DFT results

PBEsol gives RhMo [P4/mmm] a bulk modulus B0 of 299 GPa. r2SCAN predicts that AlTa₅ [Cmmm] has a wavenumber of the lowest-lying optical phonon at the Brillouin zone centre (negative if imaginary) of 70.46 1/cm. BLYP predicts that SrK₂GeCl₆ [R3] (remark: doubtful) has a conduction-band effective mass of 1.00 m_0. HSE06 gives ordered Zn₀.₅Cd₀.₅Al₀.₅Ga₁.₅O₄ [P1̄] a maximum phonon frequency at Γ (simulation cell) of 718.5 1/cm and a formation energy referenced to the C2/m phases of ZnCdGa₄O₈ and ZnCdAl₄O₈ of -7.494 meV/atom. PBEsol gives Sr2PtAl [R3m] a formation energy from the elements of -0.62 eV per atom. rigid-ion Morse (force field) predicts that SnGeO4 [I-4m2] (-2.4% biaxial strain in the (001) plane) has a strain energy per atom of 15.39 meV/atom and a mean biaxial stress (tension positive) of -8.864 GPa. BLYP gives Nb₄Ta₂C₃ [P3̄m1] (remark: doubtful: it includes the strain energy of another functional's geometry) a formation energy from the elements of -0.56 eV per atom. GFN1-xTB (tight binding) gives Al₄BP₅ [R3m] a volume of 19.6 Å³ per atom. HSE06 gives Hg₂MgTe₃ [Cmc2₁] a conduction-band effective mass of 0.09 m_0. In the lab, unstrained In (I4/mmm) shows a volume of 25.49 Å³/atom (diffraction). rev-vdW-DF2 predicts that indium (In) [I4/mmm] (+1.5% (100) biaxial strain) has a volume of 27.3 Å³ per atom. rVV10 predicts that TiSe₂Cl₂ [P1̄] has a volume of 23.7 Å³ per atom. SCAN+rVV10 gives RhScSe [F4̄3m] a formation energy from the elements of -1.16 eV per atom. r2SCAN predicts that Fe₂AgIO₆ [R3] (remark: doubtful: two programs disagree under PBEsol) has a conduction-band effective mass of 8.11 m_0. PBEsol gives TaGaBa₂O₆ [Fm3̄m] a Voigt–Reuss–Hill shear modulus of 91.13 GPa, an E_Hill of 231.8 GPa, a C11 of 257.6 GPa, a C12 of 125.2 GPa and a C44 of 112.9 GPa. r2SCAN predicts that MgS2 [Pa-3] has a wavenumber of the lowest-lying optical phonon at the Brillouin zone centre (negative if imaginary) of 127.1 1/cm, a lattice thermal conductivity (κxx + κyy + κzz)/3 at 300 K of 11.55 W/mK and a direction-averaged lattice contribution to the thermal conductivity at 300 K with every element isotopically pure of 11.84 W/mK. HSE06+D3(BJ) predicts that AuSbS₂ [Pnma] has a conduction-band effective mass of 0.50 m_0. HSE06+D3(BJ) predicts that SiSSe [C2/m] has a calculated direct gap Eg,dir of 3.596 eV. SCAN+rVV10 predicts that ordered Sr₀.₅Ca₀.₅WO₄ [I4̄] (remark: doubtful) has a mh* (harmonic average over directions) of 2.257 m_0. As measured, NiS (P63/mmc) has a volume of 13.71 Å³/atom (300 K, diffraction). LDA predicts that α-nickel monosulfide has a volume of 12.4 Å³ per atom. Experimentally, YVO4 (I41/amd) has a highest zone-centre phonon of 891.1 cm⁻¹ (Raman). PBEsol gives wakefieldite (yttrium orthovanadate) (remark: without LO-TO splitting) a highest optical phonon frequency at Γ of 900 1/cm. PBEsol gives IrHf₃Zr₂ [R3̄m] (fixed Zr₂Ti₃Ir cell) a phonon contribution to the basal-plane electrical resistivity at 300 K of 41.45 μΩ·cm, a c-axis electron-phonon resistivity at 300 K of 25.46 μΩ·cm, an EPC constant λ of 0.435 and an electronic mean free path ℓ at 300 K of 4.700 nm. SOGGA predicts that Zr₂Lu₃YP₆ [Amm2] has a DOS near EF (about ±0.4 eV) of 0.270 states/eV per atom. r2SCAN-L gives NiCo₂Ge₂ [R3m] a volume of 12.0 Å³ per atom. PBEsol+DMFT gives HfTaNbRu3 [P4mm] a largest persistent d-electron local moment in the paramagnet of 0.172 μB, a highest instantaneous on-site magnetic moment of the d electrons of 1.740 μB and a quasi-particle mass in units of the bare band mass of 1.153.